Calculated properties

LiIBr2 (space group R-3m, no. 166) was studied in PBEsol+D3, where its average volume per atom equals 28.3 Å³ per atom.

Within DFT (PBEsol), ordered In0.25Al0.75As0.25Sb0.75 (space group R3m, no. 160) is found to have an average volume per atom of 29.0 Å³ per atom.

FeTi2Ga2 (space group P4/mbm, no. 127) was studied in SevenNet-0 (machine-learned potential), where its average volume per atom equals 15.3 Å³ per atom.

Within DFT (PBEsol), Co4Pd5 (space group I4/mmm, no. 139) is found to have an average volume per atom of 12.9 Å³ per atom.

Within ADP (force field), Ni (space group Fm-3m) (+1.5% biaxial strain in the (110) plane) is found to have an average volume per atom of 11.1 Å³ per atom. Measurements on unstrained Ni (Fm-3m) find a volume of 10.94 Å³/atom (diffraction).

Within PET-MAD-S 1.6 (machine-learned potential), NaAg2AlCl6 (space group R3, no. 146) (ε_biax = +2.4% in the (10-10) plane) is found to have an average volume per atom of 23.1 Å³ per atom.

Within revTPSS, Hf4BP3 (space group Pm-3m, no. 221) is found to have an average volume per atom of 16.7 Å³ per atom.

Within OFR2, TiZrCN (space group P4mm, no. 99) is found to have an average volume per atom of 11.2 Å³ per atom.

Ni2GeO4 (space group Fd-3m) (at 5 GPa) was studied in WC, where its average volume per atom equals 9.7 Å³ per atom.

Within PET-MAD-S 1.6 (machine-learned potential), Cd6STe5 (space group P3m1, no. 156) is found to have an average volume per atom of 33.5 Å³ per atom.

wurtzite InAs (space group P63mc) was studied in GFN1-xTB (tight binding), where its average volume per atom equals 28.1 Å³ per atom. Experiment gives InAs (F-43m) a volume of 27.79 Å³/atom (diffraction).

CO2 (space group Pa-3, no. 205) (-1.5% [110] uniaxial strain) was studied in PET-OMat-S+D3(BJ) (machine-learned potential), where its average volume per atom equals 15.2 Å³ per atom. In the lab, unstrained CO2 (Pa-3) shows a volume of 14.82 Å³/atom (150 K, diffraction).